Computed values

formula & symmetry & method & remark & elastic constant C33 [GPa] & elastic constant C44 [GPa] & elastic constant C66 [GPa] & lab value \\
\hline
bunsenite (nickel oxide) & - & r2SCANh & - & 412 & 92.4 & 92.4 & C44 109.5 GPa (single crystal, 300 K, smoothed values from one set of single-crystal measurements) \\
zirconium silicon sulfide (ZrSiS) & P4/nmm, No. 129 & vdW-DF-cx & - & 236 & 89.7 & 137 & - \\
rock-salt RbI & Fm-3m & r2SCAN+rVV10 & - & 33.2 & 2.7 & 2.7 & C44 2.87 GPa (single crystal, 300 K) \\
rocksalt yttrium antimonide & Fm$\bar{3}$m, No. 225 & r2SCAN+D3 & - & 162 & 28.4 & 28.4 & - \\
zirconium nickel tin half-Heusler & - & r2SCAN0 & - & 276 & 81.4 & 81.4 & - \\
yttrium gallium garnet (Y$_{3}$Ga$_{5}$O$_{12}$) & Ia$\bar{3}$d, No. 230 & vdW-DF-cx & - & 273 & 87.6 & 87.6 & C44 95.5 GPa (garnet) \\
zircon-type yttrium chromate(V) & - & BEEF-vdW & - & 277 & 45.1 & 16.4 & - \\
TlSe-type thallium indium diselenide & - & PBEsol & - & 79.1 & 13.1 & 11.9 & C33 83.54 GPa (single crystal, ultrasonic pulse-echo overlap), C44 11.88 GPa (single crystal, ultrasonic pulse-echo overlap), C66 11.24 GPa (single crystal, ultrasonic pulse-echo overlap) \\
rocksalt europium sulfide & Fm$\bar{3}$m, No. 225 & rev-vdW-DF2 & - & 155 & 28.7 & 28.7 & C44 27 GPa (ultrasonic velocity) \\
BaMn2P2 & I4/mmm & HSE06+D3 & - & 93.4 & 32.8 & 47.1 & - \\
NaCl-type cesium fluoride & - & rev-vdW-DF2 & - & 51.8 & 7.1 & 7.1 & C44 7.58 GPa (rocksalt) \\
AlB2-type vanadium diboride & P6/mmm, No. 191 & HSE06+D3 & - & 615 & 282 & 339 & - \\
zinc-blende InP & F-43m & AM05 & - & 93.8 & 44.3 & 44.3 & C44 46 GPa (single crystal, 298 K) \\
rock-salt LiCl & Fm-3m & r2SCANh & - & 60.9 & 27.7 & 27.7 & C44 24.69 GPa (300 K) \\
manganese tetraboride (MnB$_{4}$) & P2$_{1}$/c, No. 14 & r2SCAN+rVV10 & - & 541 & 257 & 246 & - \\
KF & Fm-3m & HSE06+D3 & - & 83.9 & 12.8 & 12.8 & C44 12.5 GPa (cubic, single crystal, 298 K) \\
CaB$_{3}$O$_{3}$(OH)$_{5}$·4H$_{2}$O & P2$_{1}$/c, No. 14 & revPBE & it relaxed far from the starting structure & 32.6 & 9.3 & 11.4 & - \\
hexagonal close-packed rhenium & - & LDA & - & 734 & 178 & 188 & C33 683.5 GPa (hexagonal, single crystal, 298 K), C44 160.6 GPa (hexagonal, single crystal, 298 K), C66 171.4 GPa (hexagonal, single crystal, 298 K) \\
rock-salt HfN & Fm-3m & r2SCAN+D3 & - & 631 & 127 & 127 & C44 150 GPa (295 K, neutron scattering) \\
hematite (ferric oxide) & - & r2SCANh & - & 330 & 89.3 & 97.9 & C33 299.2 GPa (single crystal, 298 K, ultrasonic), C44 85.3 GPa, C66 93.5 GPa (hematite, single crystal) \\
kagome metal CsTi$_{3}$Bi$_{5}$ & - & r2SCAN & - & 20.3 & 9.3 & 23.1 & - \\
barium hexaboride (BaB$_{6}$) & Pm$\bar{3}$m, No. 221 & r2SCANh & - & 403 & 117 & 117 & - \\
hcp gadolinium & - & r2SCAN & - & 78.7 & 22.9 & 24.8 & C33 71.2 GPa (hexagonal, single crystal, 298 K), C44 20.8 GPa (single crystal) \\
rocksalt cerium monosulfide & - & AM05 & - & 264 & 29.6 & 29.6 & - \\
hexavanadium tridecaoxide (V$_{6}$O$_{13}$) & C2/m, No. 12 & PBE+U & - & 216 & 55.9 & 48.5 & - \\
zincblende cadmium telluride & - & PBEsol & - & 52.7 & 19.8 & 19.8 & C44 19.6 GPa (zinc blende) \\
Ca(OH)2 & P-3m1 & revTPSS & - & 30.7 & 9.1 & 34.2 & C33 33.6 GPa (portlandite, single crystal, Brillouin spectroscopy), C44 11.4 GPa (single crystal, Brillouin scattering), C66 35 GPa (portlandite, single crystal, Brillouin spectroscopy) \\
K2Hg(CN)4 & Fd-3m & HSE06+D3 & - & 23.5 & 1.8 & 1.8 & - \\
delafossite palladium cobaltate & - & r2SCANh & - & 644 & 63.7 & 114 & - \\
NaCl-type sodium iodide & - & SCAN & - & 36.2 & 7.7 & 7.7 & C44 7.4 GPa (295 K) \\
chalcopyrite AgGaSe2 & I-42d & r2SCAN+D3 & - & 68.3 & 16.7 & 27.0 & C33 70.7 GPa (inelastic neutron scattering), C44 21.2 GPa (inelastic neutron scattering), C66 24.7 GPa (inelastic neutron scattering) \\
chalcopyrite cadmium germanium arsenide & - & optB86b-vdW & - & 73.6 & 37.0 & 35.3 & C33 86.6 GPa (single crystal), C44 43.2 GPa (single crystal), C66 40.8 GPa (chalcopyrite, single crystal, 290 K, ultrasonic wave velocity) \\